Crystal & Symmetry & System & observed & Theory & Remark & Result \\
\hline
C1 O6 Si2 & C2, No. 5 & -2.4% uniaxial strain along [010] & - & HSE06@PBE & - & theoretical band gap 8.53 eV \\
LiCoF4 & P21/c & -1% uniaxial strain along [100] & unstrained LiCoF4 (P21/c): volume 10.65 Å³/atom (diffraction) & GGA-PBE & not the ground state & cell volume per atom 11.3 A^3/atom \\